NH$_4$At (space group P$\bar{4}$3m, cubic) by PET-MAD-S 1.6 (machine-learned potential) => lowest zone-centre optic mode frequency (negative when imaginary) 116.5 1/cm
Nb2Sn (space group I4/mmm), (001) surface, 9.1 Å film by HSE06 hybrid DFT => electron work function 3.52 eV
intermetallic Mg$_2$Pt$_3$Pd$_8$ (space group P$\bar{1}$, triclinic) by PET-MAD-S 1.6 (machine-learned potential) => Voigt–Reuss–Hill shear modulus 48.02 GPa, E$_{VRH}$ 130.8 GPa, Hill-averaged Poisson ratio 0.362, v$_L$ (polycrystal) 4.206 km/s, transverse acoustic velocity v$_T$ in polycrystalline form 1.957 km/s, Debye temperature derived from elastic moduli 265.3 K
intermetallic HoAuPb (space group F$\bar{4}$3m, cubic) by DFT (PBEsol) => E$_{form}$ -0.68 eV/atom
MgNi$_2$O$_4$ (magnesium nickel oxide) (space group Cmcm, orthorhombic), Sn dopant on a Ni site, 1-in-12 replacement by HSEsol => total magnetic moment per cell 12 Bohr magnetons, highest spin moment of any atom 1.578 Bohr magnetons
AlSF (space group P3m1, trigonal) by HSE06+D3 => computed energy gap 5.71 eV
HfMnIr$_2$Co$_2$Al$_2$ (space group P$\bar{4}$m2, tetragonal), neutral missing Hf atom, 32-atom host supercell, chemical potentials taken from the elemental phases by N12 (remark: doubtful: it includes the strain energy of another functional's geometry) => defect formation enthalpy ΔH$_f$ 5.19 eV
intermetallic TiNi$_7$ (space group P$\bar{6}$m2, hexagonal), neutral missing Ni atom (site 2 of 3), 24 atoms per supercell by r²SCAN+rVV10 => density of states within about 0.4 eV of the Fermi energy 1.075 states/eV per atom, spin polarization near E$_F$ -54.95 %, total magnetic moment per cell 7.002 Bohr magnetons, highest spin moment of any atom 0.725 Bohr magnetons
intermetallic Sc$_2$ZrAl$_5$ (space group I4/mmm, tetragonal), (100) surface plane, d$_{slab}$ = 10.2 Å by HSE06 hybrid DFT (remark: doubtful: it includes the strain energy of another functional's geometry) => surface energy γ 1.39 J m⁻²
intermetallic OsIn$_3$ (space group P4$_2$/mnm, tetragonal) by rSCAN (remark: doubtful: it includes the strain energy of another functional's geometry) => E$_{form}$ -0.07 eV/atom
HfWRuC (hafnium tungsten ruthenium carbide) (space group P$\bar{6}$m2, hexagonal), neutral interstitial H, 32 atoms per supercell by DFT (PBEsol) => density of states within about 0.4 eV of the Fermi energy 0.502 states/eV per atom
Be2Pr2GeO7 (space group P-421m) by r2SCAN meta-GGA (remark: not the ground state) => V/N 11.8 Å³ per atom; vs experimental value: volume = 11.87 Å³/atom (diffraction)
intermetallic YCo$_2$Ga$_2$ (space group P4/nmm, tetragonal), (100) surface plane, d$_{slab}$ = 6.0 Å by MACE-MPA-0 (machine-learned potential) => surface energy γ 1.45 J m⁻²
intermetallic NiAg$_2$Al$_5$ (space group R3m, rhombohedral), (11$\bar{2}$0) surface plane, d$_{slab}$ = 4.3 Å by DFT (PBEsol) (remark: doubtful: the cells may differ in a second way, such as a distortion that only some of them made, so their differences needn't come from the stated change) => electron work function 4.43 eV
MgTi$_3$O$_6$ (magnesium titanium oxide) (space group R$\bar{3}$, rhombohedral) by DFT (PBEsol) => Voigt–Reuss–Hill shear modulus 83.00 GPa, E$_{VRH}$ 211.2 GPa, elastic stiffness coefficient c$_{11}$ 308.6 GPa, elastic stiffness coefficient c$_{12}$ 101.8 GPa, elastic stiffness coefficient c$_{13}$ 87.47 GPa, elastic stiffness coefficient c$_{33}$ 236.0 GPa
Nb3Ni2 (space group I4/mmm), (110) surface, 6.8 Å film by r2SCAN meta-GGA => average nearest-neighbor distance 2.561 Å, film thickness (nucleus to nucleus) 4.726 Å, shortest nearest-neighbor distance 2.465 Å